[MACE-MPA-0 (machine-learned potential)] AlGaIn2O6 [R3]: bulk modulus = 168 GPa
[GGA-PBEsol] (110) ZB InP surface, 4.2 Å thick film: electron affinity = 3.70 eV [measured: electron affinity = 4.4 eV ((110) face, derived from the photoelectric threshold)]
[PBE+D3(BJ)] tetragonal SnO, two-dimensional structure, 1L: electron affinity = 2.39 eV [measured: SnO (P4/nmm): electron affinity = 3.8 eV (printed film about 4 nm thick, UPS)]
[GGA-PBEsol] Ti3HfCN3 [R3m], neutral N vacancy (site 3 of 3), under +4.5% of biaxial strain in the (0001) plane, 32-atom cell, from the pure elements: formation energy = 2.98 eV
[EAM (force field)] (11-20) hexagonal CoAg surface [P-6m2], 9.5 Å thick film: surface energy = 1.23 J/m²
[HSE] rucklidgeite (PbBi2Te4), two-dimensional structure, 2L: ionization potential = 5.28 eV
[rigid-ion Morse (force field)] (010) monoclinic Al2GeSiO7 surface [Cm], 7.8 Å thick film: surface energy = 2.41 J/m²
[r²SCAN] orthorhombic ordered In0.25Al0.25Ga0.5Sb [Pmm2]: volume = 30.6 Å³ per atom